La2SiO4Te (space group Pbcm); r²SCAN; volume 16.9 Å³/atom
K3Na3Ge4O(11-20) surface (space group P63mc); r²SCAN; surface energy 0.30 J/m2
V8GaC4 (space group C2/m), (31-1) surface; r2SCAN+rVV10; work function 4.15 eV
Cu2WO4 (space group C2/c); r2SCAN+U+rVV10; volume 12.1 Å³/atom; vs observed: Cu2WO4 (P1): volume = 12.58 Å³/atom (diffraction)
SrLaSc3RuSn2 (space group P4mm); r²SCAN; volume 26.9 Å³/atom
SiAsS (space group P2221); HSE06+D3; theoretical least direct gap 2.92 eV; theoretical band gap with spin-orbit coupling 2.73 eV; density 3.48 g/cm³; energy above competing phases 5 meV/atom
potassium oxalate (space group Pbam); HSE06; theoretical least direct gap 4.38 eV
AcVO4 (space group P6222), without spin polarization; r²SCAN; theoretical band gap 3.90 eV
Y3Si6N11 (space group P4bm); HSE06; theoretical band gap 4.30 eV
IrSiP (space group Pmn21), elements: metals; r²SCAN; energy of the cheapest swap of two unlike atoms 4.39 eV
DyAl3C3 (space group P-6m2); r2SCAN+rVV10; volume 12.4 Å³/atom
hafnium dodecaboride (space group Fm-3m); r²SCAN; surface energy of the lowest termination of the easiest face 2.38 J/m²; work function of the lowest termination of the easiest face 4.50 eV
YAuTe2 (space group Cm); HSE06 with spin-orbit coupling; excess of the least direct gap over the band gap by HSE06 with spin-orbit coupling 0.23 eV; narrowing of HSE06's band gap by spin-orbit coupling 0.14 eV
zirconium nitride(10-10) surface (space group P63/mmc); LDA; surface energy 2.37 J/m2
La3Ru4Ge4 (space group I4/mmm); r²SCAN; bulk modulus 85 GPa
MgGeTeO6 (space group P-31c); DD-r2SCANH with spin-orbit coupling; excess of the least direct gap over the band gap by DD-r2SCANH 0.08 eV
Hf5TaPd8 (space group P4/mmm), C interstitial (C_i); r²SCAN; binding energy of one added C atom 1.25 eV; volume that one added C atom takes up 4.1 Å³; change of the cell's net moment with one C atom added 0.00 μB
Ba3GaO (space group Pm-3m); r²SCAN; formation energy -1.29 eV/atom
Zr2PTe2 (space group P-3m1); r2SCAN+rVV10; volume 25.6 Å³/atom
Sc5Ru3 (space group P63/mcm); r²SCAN; formation energy -0.45 eV/atom
SmTc2Si2 (space group I4/mmm), without spin polarization; r²SCAN; density 7.65 g/cm³; states at Fermi level 0.894 per eV per atom
Ga2Al4O9 (space group C2/m); a fit to the RPA's screening (on r2SCAN's bands); inverse range of the screening 1.46 Å⁻¹
Ag23S8Br8Cl(021) surface (space group Pm); r²SCAN (remark: perhaps lowered by a distortion); surface energy 0.25 J/m2
Cs12Ag6BiTa5Te24 (space group F222); HSE06; theoretical band gap with spin-orbit coupling 0.74 eV
BaMgSi (space group P4/nmm); r²SCAN; formation energy -0.48 eV/atom
iron diarsenide(010) surface (space group Pnnm), without spin polarization; r²SCAN; surface energy 1.41 J/m2
CaNi5 (space group F-43m); r²SCAN; net magnetic moment 0.52 μB/atom
Sr2Pt(OH)2S2 (space group C2/m); HSE06; theoretical band gap 1.90 eV
eta-Hf3N2 (space group R-3m); r²SCAN; formation energy -1.61 eV/atom
SrSmInSeS3 (space group Pnma); HSE06 (remark: 4f levels left out); theoretical band gap 2.39 eV
Cu3Si4O10(OH)2 (space group P-1); r2SCAN+U+rVV10; theoretical least direct gap 2.33 eV
CuAsTe(100) surface (space group Pnma); r2SCAN+rVV10; work function 4.46 eV